Simulation summary

* WMo2TiSe8 (space group P-6m2), neutral Se vacancy defect (site 4 of 4), supercell of 36 atoms: PBE+D3(BJ) density of states within about 0.4 eV of the Fermi level 0.209 states/eV per atom
* CoNiSi (space group Pmn21), (100) surface, 3.7 Å film: r²SCAN (remark: doubtful: it includes the strain energy of another functional's geometry) surface energy 2.45 J/m²
* indium(II) telluride, (110)-cut slab, ~13 Å thick: LDA work function 4.60 eV
* CdZnSe2 (space group P3m1), (11-20) surface, 8.1 Å film: PBE electron affinity 3.73 eV
* SrCa4 (space group I4/m): PBE (remark: doubtful: the average over energy may be far from the value at the Fermi level itself, and can even change the other way) density of states within about 0.4 eV of the Fermi level 1.204 states/eV per atom
* Co2FeAl (space group P4/mmm): PBE (remark: without LO-TO splitting) top optical phonon 345 cm⁻¹
* RuNiGe4 (space group R-3m), neutral Ge antisite on the Ni site, vs. pure elements, 24 atoms/cell: PET-OMat-S (machine-learned potential) defect formation energy 1.47 eV
* W2Mo (space group P-3m1), neutral Mo vacancy defect, supercell of 27 atoms: PBEsol density of states within about 0.4 eV of the Fermi level 0.544 states/eV per atom
* α-PbO (space group P4/nmm), sheet, 2 layers: WC theoretical band gap 1.97 eV [experiment: bulk PbO (tetragonal alpha-PbO, P4/nmm): band gap 1.9 eV (optical measurement)]
* Cs2NaInCl6 (space group Fm-3m), (110) surface, 7.4 Å film: PET-OMat-S (machine-learned potential) surface energy 0.16 J/m²
* AlPS2Se2 (space group P-4), neutral P vacancy defect, vs. pure elements, 24 atoms/cell: SevenNet-l3i5 (machine-learned potential) (remark: doubtful: it includes the strain energy of another functional's geometry) defect formation energy 2.61 eV
* AgCuAl2 (11-20) (space group R3m), 5.8 Å thick layer: EAM (force field) surface energy 1.21 J/m²
* CsRbO2 (space group Pmmn): r²SCAN volume 24.3 Å³ per atom
* Zr2SnGeO8 (space group I-42m): PBE (remark: doubtful: the cell and its end members may not have kept one structure) energy of mixing from Zr3GeO8 and Sn3GeO8 in the I-42m structure 18.66 meV/atom
* aluminum orthovanadate (space group I-4m2), Pb incorporated on the Al sublattice, 1-in-5 replacement: PBE net spin moment of the cell 0.966 μB, largest spin moment on one atom 0.139 μB
* copper monoxide (101) (space group P42/mmc), 5.1 Å thick layer: PBE density of states within about 0.2 eV of the Fermi level 0.718 states/eV per atom
* Cu3Se2 (space group Cm), Li incorporated on the Cu sublattice (7-fold site), 1-in-18 replacement: LAK (remark: doubtful: it includes the strain energy of another functional's geometry) substitution energy -1.56 eV
* TaNbV2O10 (space group P4): PBEsol theoretical widest gap near the Fermi level 1.683 eV, theoretical gap between filled and empty levels 1.683 eV
* MnSb4, (110)-cut slab, around 8 angstroms thick, outermost antimony swapped out for phosphorus: PBE density of states within about 0.2 eV of the Fermi level 0.488 states/eV per atom, spin polarisation near the Fermi level 9.81 %, largest spin moment on one atom 3.418 μB
* Cd2HgSe2S (space group P3m1): PBEsol0 theoretical band gap 1.17 eV
* SnSiGe2 (11-20) (space group R3m), 8.4 Å slab, dangling bonds saturated with H: PBE ionization potential 4.58 eV
* ZnSnPAs (space group Cc), (010) surface, 12.3 Å film: HSE03 ionization potential 5.30 eV
* tantalum(V) oxide (space group P2/m), N incorporated on the O sublattice (site 1 of 3), 1-in-20 replacement: HSE06@PBE theoretical gap between filled and empty levels 2.037 eV, net spin moment of the cell 1 μB, largest spin moment on one atom 0.266 μB
* Li4TaBiV2O12 (space group R3): PBEsol (remark: doubtful) mean electron mass 2.88 electron masses